r²SCAN+rVV10 predicts that an Al3Co(0001) slab [P6_3/mmc, #194] (11.2 Å film) has a surface energy per unit area of 1.90 J/m^2.
GGA-PBEsol gives ScLuB2O6 [R-3, #148] an ε_s of 13.5.
GGA-PBEsol predicts that a substitutional magnesium impurity at the scandium site (site 2 of 2) in In3Sc2Y3N8 [Cm, #8] (1 in 4) has a substitution energy of 3.60 eV.
r²SCAN gives a substitutional zirconium impurity at the plutonium site in PuH3 (plutonium(III) hydride) [P-3m1, #164] (1 in 12) (remark: doubtful: it includes the strain energy of another functional's geometry) a substitution energy of 0.88 eV.
LDA (VWN) gives Mo2Zn [P-3m1] an electronic density of states near the Fermi level (within about 0.2 eV) of 0.397 states/eV per atom and an average electron speed at the Fermi level of 5.695 10⁵ m/s.
r²SCAN+D3(BJ) gives Zn2Sr [P6_3/mmc, #194] a calculated electronic band gap of 0.00 eV.
PET-OMAD-S (machine-learned potential) gives GaAgAu2Ba [I-4m2, #119] a lowest q = 0 optical phonon frequency ν_opt (minus sign if imaginary) of 40.18 cm^-1.
r²SCAN predicts that a CmO2(110) slab [Fm-3m, #225] (9.5 Å film) (remark: doubtful) has an electronic density of states near the Fermi level (within about 0.2 eV) of 0.587 states/eV per atom and a spin polarization P close to the Fermi level of 100 %.
DD-RSH-CAM gives AgCsSe4 [P2_12_12_1, #19] a calculated largest E_g near the Fermi energy of 2.476 eV and a calculated gap between the highest occupied and lowest unoccupied levels of 2.476 eV. Experiment gives it a band gap of 1.63 eV (optical diffuse reflectance).
DFT-LDA predicts that an AlBiO3(001) slab [Pcca, #54] (4.9 Å film) (remark: doubtful: it includes the strain energy of another functional's geometry) has a surface energy per unit area of 1.13 J/m^2.
r²SCAN gives a neutral hafnium vacancy (site 2 of 2) in Sn4Hf3Cu4 [I-42m, #121] (33-atom cell, from the pure elements) a ΔE_f of 2.91 eV.
HSE06+D3(BJ) gives a neutral gallium vacancy (site 1 of 3) in Ga3In5Se5S3 [P3m1, #156] (48-atom cell) a calculated largest E_g near the Fermi energy of 0.290 eV and a calculated gap between the highest occupied and lowest unoccupied levels of 0.000 eV.
GGA-PBEsol gives a W8Ta2Ti(001) slab [C2/m, #12] (13.7 Å film) a work function φ of 4.06 eV.
r²SCAN+D3(BJ) predicts that a TaHfCN(11-20) slab [P3m1, #156] (7.7 Å film) has an electronic density of states near the Fermi level (within about 0.2 eV) of 0.448 states/eV per atom.
r²SCAN predicts that a neutral Y vacancy in Y3NiAl3Ge2 [P31m] (27-atom cell) has a mean radial displacement of the defect's first coordination shell (positive outward) of -0.038 angstrom and a largest displacement magnitude among host-lattice atoms of 0.090 angstrom.
HSE predicts that a PdTa8(100) slab [I4/mmm, #139] (4.8 Å film) has a work function φ of 3.70 eV.
GGA-PBEsol gives AuRuNb [Cmcm, #63] a volume per atom of 16.0 Å3/atom.
GGA-PBEsol gives a neutral oxygen interstitial in Hf3SiC [Cmcm, #63] (30-atom cell) an electronic density of states near the Fermi level (within about 0.4 eV) of 0.478 states/eV per atom.
GGA-PBEsol gives a CrSnAgSe3(010) slab [Cmcm, #63] (14.4 Å film) an electronic density of states near the Fermi level (within about 0.2 eV) of 0.215 states/eV per atom, a spin polarization P close to the Fermi level of 92.21 % and a maximum spin magnetic moment on a single atom of 2.901 μ_B.
r²SCAN predicts that Pd4Cu2TiY [Pmm2, #25] has an electronic density of states near the Fermi level (within about 0.4 eV) of 0.529 states/eV per atom and a ΔE_mix vs. Pmm2 YTiPd6 and Pmm2 YTiCu6 of -39.24 meV/atom.
HSE predicts that a neutral Mn vacancy (next to 4 Cr and 4 V) in VCr2Mn3 [P4/mmm] (24-atom cell, from the pure elements) (remark: doubtful: it includes the strain energy of another functional's geometry) has a ΔE_f of 1.02 eV.
PET-OMAD-S (machine-learned potential) gives a neutral ruthenium vacancy in Ru2LaSrSi2 [P4mm, #99] (24-atom cell, from the pure elements) a ΔE_f of 2.18 eV.
HSE gives a substitutional sulfur impurity at the oxygen site in H4CrO2Cl2 [C2/m, #12] (1 in 6) (remark: not the ground state) a calculated largest E_g near the Fermi energy of 3.457 eV, a calculated gap between the highest occupied and lowest unoccupied levels of 3.457 eV, a total spin moment per cell of 12 μ_B and a maximum spin magnetic moment on a single atom of 3.300 μ_B.
r²SCAN+rVV10 gives Al2AgNi3Ti6 [I4mm, #107] an electronic density of states near the Fermi level (within about 0.4 eV) of 1.056 states/eV per atom.